Compound; Space group; Case; Functional; V/N [A^3/atom]; observed
Te (tellurium); P3121; -; r2SCAN meta-GGA; 36.2; volume 33.94 Å³/atom (diffraction)
Ga4As3F3; Cm; -; DFT (PBEsol); 18.6; -
Sn2CdPbSe4; Cccm; -; PET-MAD-S 1.6 (machine-learned potential); 26.8; -
Sn2CaO5; C2/c; -; DFT (PBEsol); 14.0; -
Cu3Ti4; I4/mmm; -; r2SCAN meta-GGA; 14.6; -
Ga5Al3Te3Se5; P3m1; at 2 GPa; DFT-LDA; 24.3; -
C6H7NO3; P21/m; at 1.5 GPa; r²SCAN+D3(BJ); 8.3; C6H7NO3 (P21/m) at ambient pressure: volume 9.54 Å³/atom (200 K, diffraction)
LaMg2Eu; Fm-3m; -; r2SCAN meta-GGA; 31.8; -